formula & space group & case & measured & method & result \\
\hline
PaAgSbN & P4/nmm & - & - & r2SCAN & sunlight absorbed by an opaque piece 50 %; daylight through a 10 nm film 22 %; width of hyperbolic range 0.00 eV; mean interband ε2 from 800 to 2500 nm 16 \\
La2CaSiN & P4/mmm & - & - & r2SCAN & states at the Fermi level per eV per atom of its element (Ca 3d) 0.29; states at the Fermi level per eV per atom of its element (La 5d) 0.72; states at the Fermi level per eV per atom of its element (La 4f) 0.077; states at the Fermi level per eV per atom of its element (Si 3p) 0.11; states at the Fermi level per eV per atom of its element (N 2p) 0.027 \\
Ra2AmSbO6 & R-3m & - & - & r2SCAN & sizes of spin moments (with spin-orbit coupling, Am) 5.18 μB; net spin moment (with spin-orbit coupling) 5.82 μB per formula unit \\
GaPdPr & Pnma & - & - & r2SCAN & permittivity at 633 nm (ε1) -5.5; permittivity at 633 nm (ε2) 15 \\
NbMgTeO6 & P-31c & - & - & r2SCAN & sizes of spin moments (with spin-orbit coupling, Nb) 0.15 μB; net spin moment (with spin-orbit coupling) 0.98 μB per formula unit \\
Zn2CdNa2O4 & C2/m & - & - & r2SCAN + SOC & valence spin splitting 0.00 meV; valence spin splitting coefficient α 0.00 eV Å; conduction spin splitting 0.00 meV; conduction spin splitting coefficient α 0.00 eV Å \\
PtCsIO6 & P312 & - & - & r2SCAN & electron density of states mass 3.1 m_e; effective density of conduction states at 300 K 1.4e+20 per cm³; distance to the next conduction band 0.65 eV; hole mass 14 m_e; hole density of states mass 26 m_e; effective density of valence states at 300 K 3.4e+21 per cm³ \\
RbSn2P3O12 & R-3 & - & - & r2SCAN & mean Bader basin volume (Rb) 24.4 Å³; mean Bader basin volume (Sn) 9.5 Å³; mean Bader basin volume (P) 2.7 Å³; mean Bader basin volume (O) 15.8 Å³ \\
Bi2Y6Sb3Te & C2/m & - & - & r2SCAN+rVV10 & elastic constant (C11) 149 GPa; elastic constant (C12) 20.3 GPa; elastic constant (C13) 24.4 GPa; elastic constant (C22) 116 GPa; elastic constant (C23) 58.0 GPa; elastic constant (C33) 111 GPa \\
CuRu2Lu3 & P4/mmm & 99Ru Mössbauer spectrum & - & r2SCAN & isomer shift against Ru metal (Ru) -0.17 mm/s; quadrupole coupling (Ru) 0.23 mm/s; field gradient Vzz (Ru) 2.94 ×10²¹ V/m²; field gradient's asymmetry (Ru) 0.00 \\
Cu4Hf2ScGe4 & Immm & - & - & r2SCAN & quadrupole coupling size (Hf) 703 MHz; highest NQR line (Hf) 144 MHz; field gradient Vzz (Cu) -1.31 ×10²¹ V/m²; field gradient's asymmetry (Cu) 0.29; quadrupole coupling size (Cu) 6.95 MHz; highest NQR line (Cu) 3.52 MHz \\
SnAg2Y3 & Cmmm & - & - & r2SCAN & states at Fermi level with spin-orbit coupling 0.78 per eV per atom \\
H-LaBO3 & P2_1/m & - & - & r2SCAN & electrons per atom (filled shells, O 2p) 4.8; band centre from the valence band top (filled shells, O 2p) -2.52 eV \\
HgGeF6 & R-3 & - & - & r2SCAN & nearest neighbours (Ge–F) 1.80 Å; nearest neighbours (Hg–F) 2.31 Å \\
Tl3AsSe4 & Pnma & - & - & HSE06 & calculated least direct gap 1.39 eV; calculated band gap with spin-orbit coupling 1.25 eV; calculated least direct gap with spin-orbit coupling 1.33 eV \\
laihunite (Fe3Si2O8) & - & - & - & r2SCAN+U & gap slope with pressure -3.5 meV/GPa; calculated gap slope with log volume 0.44 eV; calculated least direct gap slope with log volume 0.32 eV; log moment slope with log volume 0.09; hydrostatic bulk modulus 125 GPa \\
Rb2Sb4O11 & C2/m & - & - & r2SCAN & gap slope with pressure 79.4 meV/GPa; calculated gap slope with log volume -6.29 eV; calculated least direct gap slope with log volume -6.85 eV; hydrostatic bulk modulus 79.3 GPa \\
Pt3RuNi2 & Cmmm & - & - & r2SCAN & site moments (Ru) 0.77 μB \\
Y7PS5 & C2/m & - & - & r2SCAN & mean Bader basin volume (Y) 17.3 Å³; mean Bader basin volume (P) 32.9 Å³; mean Bader basin volume (S) 26.8 Å³ \\
CuPtLaGe2 & I-4m2 & - & - & r2SCAN & mean Bader charge (La) 1.59 e; mean Bader charge (Pt) -1.08 e; mean Bader charge (Cu) -0.03 e; mean Bader charge (Ge) -0.24 e \\
FeBiO3 & R3m & - & FeBiO3 (R3c): bulk modulus = 100 GPa (powder, synchrotron XRD in a diamond anvil cell at room temperature) & r2SCAN+U & log moment slope with log volume 0.17; hydrostatic bulk modulus 101 GPa \\
Cu2ScGaO4 & P-3m1 & - & - & r2SCAN & mean electron mass 0.52 m_e \\
Ni2YB2 & C2/c & - & - & r2SCAN & elastic constant (C44) 85.5 GPa; elastic constant (C55) 91.0 GPa; elastic constant (C66) 69.9 GPa; elastic constant (C15) 3.5 GPa; elastic constant (C25) -18.1 GPa; elastic constant (C35) 5.5 GPa \\
TbPmK2Se4 & P2/m & - & - & r2SCAN+rVV10 & mean Bader charge (K) 0.80 e; mean Bader charge (Pm) 1.88 e; mean Bader charge (Tb) 1.90 e; mean Bader charge (Se) -1.34 e \\